When CaNbN2 (R-3m) is calculated with r2SCAN meta-GGA, the bulk modulus K is 206 GPa.

When Al2GeTe (I-42d) is calculated with HSEsol, the calculated Eg (direct) is 1.53 eV, the calculated band gap with SOC is 1.37 eV, the ρ_calc is 4.02 g/cm^3 and the formation energy with respect to competing phases is 0 meV per atom.

We ran r2SCAN meta-GGA on LaMnCuP2 (I-4m2) and found that its magnetization M is 0.00 Bohr magnetons per atom.

When Ni16Ti7SiO32 (P-43m) is calculated with HSE06 hybrid DFT, the formation energy per atom is -2.22 eV per atom.

When Mg3ZnS4 (Pm-3m) is calculated with r2SCAN meta-GGA, the magnetization M is 0.00 Bohr magnetons per atom.

We ran r2SCAN meta-GGA on TaNi2Ru (P4/mmm) and found that its formation energy per atom is -0.32 eV per atom.

We ran r2SCAN meta-GGA on interstitial H in La5Ni2Cu5 (C2/m) and found that its binding energy for single-H insertion is 0.65 eV, its excess volume of the cell with one added H atom over the pristine cell is 0.8 Å3 and its change in total magnetic moment of the cell on adding one H atom is 0.00 μB.

When NaAgCl4 (P21/c) is calculated with r2SCAN meta-GGA, the r2SCAN high-frequency relative permittivity is 4.82.

We ran r2SCAN, against HSE06's band edges on the Mn_i defect in MgGa2GeN4 (I-42m) and found that its donor ionisation energy (EC − ED) is 0.31 eV and its deepest defect transition level, from the nearer of the VBM and CBM is 1.01 eV.

When the Fe7Al12(010) surface (P-1) is calculated with r2SCAN meta-GGA, the E_surf is 1.74 J/m2.

When Sc3Ga5O12 (P-1) is calculated with r2SCAN meta-GGA, the bulk modulus K is 165 GPa.

In the lab, CrO2 (P42/mnm) shows a volume of 9.50 Å³/atom (diffraction). When rutile chromium(IV) oxide (P42/mnm) is calculated with r2SCAN+U, the average volume per atom is 9.5 Å3/atom.

We ran r2SCAN meta-GGA on half-Heusler ZrCoBi and found that its bulk modulus K is 131 GPa.

We ran r2SCAN meta-GGA on Mg3Ag4Ga (R-3m) and found that its average volume per atom is 17.5 Å3/atom.

We ran RPA on RPBE's orbitals, for r2SCAN+rVV10's lowest face on CdWN2 (P63mc) and found that its RPA surface energy is 1.09 J/m2.

When TlAg2AlTe4 (I-4) is calculated with HSE06 hybrid DFT, the calculated Eg (direct) is 0.91 eV.

We ran r2SCAN meta-GGA on ScSiSe3 (P-31m) and found that its average volume per atom is 25.6 Å3/atom.

When Ca4Bi3 (I-43d) is calculated with r2SCAN+rVV10, the calculated band gap is 0.00 eV.

We ran r2SCAN, against HSE06's band edges on the Pd_i defect in tetraboron carbide (B4C) (Cm) and found that its donor ionisation energy (EC − ED) is 2.94 eV and its deepest defect transition level, from the nearer of the VBM and CBM is 0.86 eV.

In the lab, Cs2GeCl6 (Fm-3m) shows a volume of 29.56 Å³/atom (diffraction). When caesium hexachlorogermanate (Cs2GeCl6) (Fm-3m) is calculated with r2SCAN meta-GGA, the average volume per atom is 30.7 Å3/atom.

When SrInP (Pnma) is calculated with r2SCAN meta-GGA, the G-modulus is 27 GPa and the tensile modulus is 68 GPa.

When the neutral Va_Cu defect in Cu3GaS4 (Pmn21) is calculated with r2SCAN meta-GGA, the change in net magnetic moment per vacancy is 0.00 μB.

When MgCu24Al7 (Imm2) is calculated with r2SCAN meta-GGA, the bulk modulus K is 146 GPa.

When La3Al5O12 garnet is calculated with HSE06 hybrid DFT, the calculated band gap is 5.24 eV.